Computed values

crystal	symmetry	system	experiment	theory	remark	result
GaInZn3O6	R3m	at 3 GPa	-	PBEsol	-	theoretical minimum direct energy gap 1.027 eV
BaMgS2	R-3m	-	-	MACE-MPA-0 (machine-learned potential)	-	Voigt–Reuss–Hill shear modulus 20.34 GPa; Young's modulus E in the Hill approximation 54.04 GPa; C11 73.39 GPa; C12 46.95 GPa; C13 34.58 GPa; C33 94.33 GPa
WSSe	-	sheet, -1.5% biaxial strain in its plane	-	PBEsol	-	mean NN distance 2.434 Å; geometric thickness (center to center of the outermost atoms) 3.280 Å; smallest first-neighbour distance of tungsten 2.395 Å; maximum distance from W to its first-shell neighbors 2.512 Å
Lu2Fe3Si5	Ibam	-	-	PBE	without LO-TO splitting	ω_max(Γ) 439 1/cm
ordered In1.5Al1.5N2As	P3m1	under biaxial strain of -0.75% in the (0001) plane	-	r2SCAN	-	theoretical band gap Eg 0.00 eV
Al4CuMgO8	F-43m	-	-	SevenNet-l3i5 (machine-learned potential)	-	lowest optical phonon frequency at Γ (imaginary shown as negative) 146.8 1/cm
cubic SrSnO3	Pm-3m	-	-	r2SCAN	-	effective mass of electrons 0.23 mₑ
Ge2SbGaSe5	P3m1	-	-	r2SCAN+rVV10	doubtful: the gap is so narrow that the bands may be crossed or inverted	theoretical band gap Eg 0.03 eV
CuLaOSe	P4/nmm	-	volume = 18.19 Å³/atom (diffraction)	PBEsol	-	volume 17.4 Å³ per atom
Co4Pt3Pd	Pmmm	at 4 GPa	-	PBEsol	-	magnetic moment per atom 1.09 Bohr magnetons per atom
Y2ScBN4	Cm	-	-	PBEsol	-	static dielectric constant κ 15.3
Zn3SSe2	P3m1	uniaxial [1-100] strain of -0.5%	-	PET-OMat-S+D3(BJ) (machine-learned potential)	-	volume 21.5 Å³ per atom